{"compound": "NbRuFeIn", "space_group": "F-43m, No. 216", "method": "HSE12s", "theoretical energy band gap [eV]": 1.2}
{"compound": "HfWN2", "space_group": "P-6, No. 174", "method": "hybrid DFT (HSE06)", "density of states N(E) averaged over approximately E_F ± 0.4 eV [states/eV per atom]": 0.108}
{"compound": "MgAgZn2Te4", "space_group": "Ama2, No. 40", "method": "PET-OMat-S (machine-learned potential)", "K_0 [GPa]": 39}
{"compound": "TaNi2B4", "space_group": "Immm, No. 71", "method": "DFT (r2SCAN)", "K_0 [GPa]": 284}
{"compound": "Cs2NiRhS4", "space_group": "P2/c, No. 13", "method": "hybrid DFT (HSE06)", "largest local magnetic moment (spin contribution) [μ_B]": 1.246}
{"compound": "KMgBiBr6", "space_group": "P312, No. 149", "system": "at 3 GPa", "method": "hybrid DFT (HSE06)", "length of lattice vector a [Å]": 7.044, "unit-cell edge length c [Å]": 6.503, "density [g cm⁻³]": 4.467, "nearest-neighbor distance averaged over all atoms [Å]": 2.707, "mean distance between the bromine site and the 3 closest atoms [Å]": 2.855}
{"compound": "Hf4CoNi3Si4", "space_group": "Pmm2, No. 25", "method": "DFT-PBEsol", "remark": "without LO-TO splitting", "highest phonon wavenumber at q = 0 (without LO–TO splitting) [cm⁻¹]": 382}
{"compound": "η-AuSn4", "space_group": "Ccce, No. 68", "system": "started as Ccce", "method": "LAK", "remark": "doubtful: it includes the strain energy of another functional's geometry", "enthalpy of formation [eV atom⁻¹]": 0.2, "experiment": "AuSn4 (η, PtSn4 type, Aea2): formation enthalpy -39.5 kJ/mol, or -0.0819 eV/atom"}
{"compound": "RbCuMnTe2", "space_group": "I-4m2, No. 119", "system": "+2.4% uniaxial strain along [001], other dimensions held", "method": "mBJ", "net magnetic moment μ [Bohr magnetons per atom]": 1.0}
{"compound": "C14H4Br10", "space_group": "P-1, No. 2", "method": "rVV10", "atomic volume [Å^3/atom]": 17, "experiment": "volume 17.65 Å³/atom (273 K, diffraction)"}
{"compound": "VRhCoPd", "space_group": "Pmmm", "method": "PBEsol+DMFT", "maximum long-time d-shell magnetic moment in the paramagnetic phase [μ_B]": 0.563, "maximum equal-time d-shell moment [μ_B]": 1.907, "mass enhancement factor": 1.681}
{"compound": "RbSeO2F", "space_group": "P21/m, No. 11", "system": "+0.8% biaxial strain in the (001) plane", "method": "hybrid DFT (HSE06)", "remark": "doubtful", "directionally averaged hole effective mass (harmonic mean) [m₀]": 3.703}
{"compound": "Co8NiPt", "space_group": "P3m1, No. 156", "method": "PET-OMat-S (machine-learned potential)", "atomic volume [Å^3/atom]": 12}
{"compound": "WCu6Al5", "space_group": "Cmmm, No. 65", "method": "r2SCAN+rVV10+SOC", "enthalpy of formation [eV atom⁻¹]": -0.1}
{"compound": "Zr4CoPdP2", "space_group": "Pm, No. 6", "method": "PET-OMat-S (machine-learned potential)", "K_0 [GPa]": 142}
{"compound": "HfPdAgAl", "space_group": "P-42m", "method": "DFT (r2SCAN)", "atomic volume [Å^3/atom]": 17}